crystal & space group & case & theory & remark & result & experiment \\
\hline
(100) NbVB surface & I4/mmm & film thickness 8.2 Å & DFT-HSE06 & - & density of states within about 0.2 eV of the Fermi energy 0.538 states/eV per atom & - \\
CaZnGe & P-6m2 & neutral zinc-site vacancy (V(Zn)) (site 1 of 2), 36 atoms per supercell, pure elements as reference & DFT-HSE06 & doubtful: it includes the strain energy of another functional's geometry & defect formation energy 1.30 eV & - \\
Ba2BiNbO6 & C2/c & strontium atom occupying a barium lattice site (Sr(Ba)) (site 2 of 2), 1 out of 8 & DFT-HSE06 & - & theoretical maximum bandgap in the neighbourhood of the Fermi energy 3.718 eV; theoretical energy gap between occupied and unoccupied states 3.718 eV & Ba2BiNbO6 (double perovskite, R-3): band gap = 2.8 eV (film, 300 K, UV-vis-NIR absorption) \\
ZrTiN2 & I41/amd & (001) surface, 8.8 Å film & DFT-HSE06 & - & density of states within about 0.2 eV of the Fermi energy 0.383 states/eV per atom & - \\
GeSb3Se6 & P1 & bismuth atom occupying an antimony lattice site (Bi(Sb)) (site 2 of 3), 1 out of 9 & HSEsol & doubtful: the cells may differ in a second way, such as a distortion that only some of them made, so their differences needn't come from the stated change & density of states within about 0.4 eV of the Fermi energy 0.356 states/eV per atom & - \\
YbB12 (ytterbium dodecaboride) & Fm-3m & (001) slab, film thickness 11.2 Å & DFT-PBEsol & - & γ_surf 3.84 J/m^2 & - \\
Ta2NbRu3GeSi2 & Amm2 & - & DFT-PBEsol & - & atomic volume 14.7 A^3/atom & - \\
CdAl2Te4 & P-42m & neutral antisite aluminum on the cadmium sublattice (Al(Cd)), 28 atoms per supercell, pure elements as reference & PET-OMat-S (machine-learned potential) & - & defect formation energy 0.44 eV & - \\
Ta2CN & Cmc21 & - & mBEEF & doubtful: it includes the strain energy of another functional's geometry & formation enthalpy -0.69 eV atom⁻¹ & - \\
(010) Cd4ZnS3Se2 surface & Cm & film thickness 8.2 Å & DFT-HSE06 & - & CBM depth below vacuum 3.89 eV & - \\
HfTaGaC & P-3m1 & germanium atom occupying a gallium lattice site (Ge(Ga)), 1 out of 8 & DFT-r2SCAN & - & lattice constant a 3.199 Å; unit-cell parameter c 13.62 Å; mean distance between the dopant and its 12 nearest neighbours 3.018 Å; relative change in volume per atom -0.250 % & - \\
(010) BaPtBi3 surface & Pmn21 & film thickness 19.6 Å & DFT-HSE06 & doubtful: it includes the strain energy of another functional's geometry & γ_surf 0.28 J/m^2 & - \\
Ba2Rh2Zn & R-3m & - & DFT-r2SCAN & - & atomic volume 33.2 A^3/atom & - \\
Cd3Hg4ZnS8 & Pm & neutral sulfur-site vacancy (V(S)) (site 4 of 8), 32 atoms per supercell, pure elements as reference & SOGGA & doubtful: it includes the strain energy of another functional's geometry & defect formation energy 1.77 eV & - \\
MnAlSi & I4mm & - & SevenNet-0 (machine-learned potential) & - & Voigt–Reuss–Hill shear modulus 54.57 GPa; Young's modulus (Voigt–Reuss–Hill average) 146.9 GPa; single-crystal elastic constant C11 181.1 GPa; single-crystal elastic constant C12 150.2 GPa; single-crystal elastic constant C13 125.4 GPa; single-crystal elastic constant C33 288.3 GPa & - \\
(110) PdAl4Si surface & I41/amd & film thickness 10.5 Å & DFT-r2SCAN & - & workfunction 4.45 eV & - \\